{"formula": "orthorhombic Mo₂La₂O₇", "sg": "Pnnm, #58", "xc": "r2SCAN+U", "stiffness matrix element C11 [GPa]": 287, "stiffness matrix element C12 [GPa]": 83.0, "stiffness matrix element C13 [GPa]": 91.4, "stiffness matrix element C22 [GPa]": 165, "stiffness matrix element C23 [GPa]": 65.5, "stiffness matrix element C33 [GPa]": 370}
{"formula": "Sr2MgCu2", "sg": "P4/mbm", "xc": "DFT-r2SCAN", "stiffness matrix element C11 [GPa]": 37.1, "stiffness matrix element C12 [GPa]": 32.2, "stiffness matrix element C13 [GPa]": 26.1, "stiffness matrix element C33 [GPa]": 50.3, "stiffness matrix element C44 [GPa]": 24.0, "stiffness matrix element C66 [GPa]": 23.2}
{"formula": "rhombohedral Lu₄Ca₃O₉", "sg": "R3, #146", "xc": "DFT-r2SCAN", "stiffness matrix element C15 [GPa]": -2.1}
{"formula": "Sc2CuSb4", "sg": "P-4m2", "xc": "DFT-r2SCAN", "stiffness matrix element C11 [GPa]": 129, "stiffness matrix element C12 [GPa]": 70.0, "stiffness matrix element C13 [GPa]": 46.0, "stiffness matrix element C33 [GPa]": 107, "stiffness matrix element C44 [GPa]": 24.2, "stiffness matrix element C66 [GPa]": 47.0}
{"formula": "hexagonal cesium nickel trichloride (CsNiCl₃)", "sg": "P6₃/mmc, #194", "xc": "r2SCAN+U+rVV10", "stiffness matrix element C11 [GPa]": 39.3, "stiffness matrix element C12 [GPa]": 13.7, "stiffness matrix element C13 [GPa]": 8.5, "stiffness matrix element C33 [GPa]": 66.4, "stiffness matrix element C44 [GPa]": 8.1, "experiment": "C11 35.8 GPa (295 K, ultrasonic phase comparison), C13 10 GPa (295 K, ultrasonic phase comparison), C33 62.5 GPa (295 K, ultrasonic phase comparison), C44 6 GPa (295 K, ultrasonic phase comparison)"}
{"formula": "MgFe(CO3)2", "sg": "P-1", "xc": "r2SCAN+U", "stiffness matrix element C24 [GPa]": 20.0, "stiffness matrix element C25 [GPa]": -1.6, "stiffness matrix element C26 [GPa]": 3.9, "stiffness matrix element C34 [GPa]": -2.1, "stiffness matrix element C35 [GPa]": -1.6, "stiffness matrix element C36 [GPa]": 1.3}
{"formula": "monoclinic MgBi₂O₅", "sg": "P2₁/c, #14", "xc": "DFT-r2SCAN", "stiffness matrix element C46 [GPa]": 14.1}
{"formula": "Ca4RhAu", "sg": "C2/c", "xc": "DFT-r2SCAN", "stiffness matrix element C46 [GPa]": 2.5}